ZrIr4Ga in F-43m | PET-OMat-S (machine-learned potential) | bulk modulus: 220 GPa
In2GaAl2Sb5 in Cm | PET-OMAD-S (machine-learned potential) | bulk modulus: 46 GPa
RuNiGeSi in Pm | MACE-MPA-0 (machine-learned potential) | bulk modulus: 160 GPa
hcp Ti | GFN1-xTB (tight binding) | bulk modulus: 153 GPa; vs measured: bulk modulus = 108 GPa (hcp)
TiPtS2Se2 in Pm | PBE+D3(BJ) | bulk modulus: 46 GPa
SiGe in P63/mmc | PBE | bulk modulus: 73 GPa
Al3PAs2 in I-4m2 | LDA | bulk modulus: 79 GPa
BP in P63/mmc | GFN1-xTB (tight binding) | bulk modulus: 77 GPa; vs measured: BP (F-43m): bulk modulus = 173 GPa
TiGe in F-43m, using the SnGe cell parameters | PBE | bulk modulus: 27 GPa
Mn6PbGeC2 in P4/mmm | MACE-MPA-0 (machine-learned potential) | bulk modulus: 118 GPa
pyrite-type SnO2 | rigid-ion Morse (force field) | bulk modulus: 230 GPa; vs measured: bulk modulus = 252 GPa (powder, multi-anvil X-ray diffraction)
Li2MgGeO4 in C2/m | rigid-ion Morse (force field) | bulk modulus: 135 GPa
MgCdZnTe3 in P3m1 | PET-OMAD-S (machine-learned potential) | bulk modulus: 40 GPa
Pt3NiSi4 in P21/m | PET-OMat-S (machine-learned potential) | bulk modulus: 171 GPa
Nb in Im-3m | revPBE | bulk modulus: 169 GPa; vs measured: bulk modulus = 170 GPa (bcc)
FeGeSi in Fmmm | MACE-MPA-0 (machine-learned potential) | bulk modulus: 107 GPa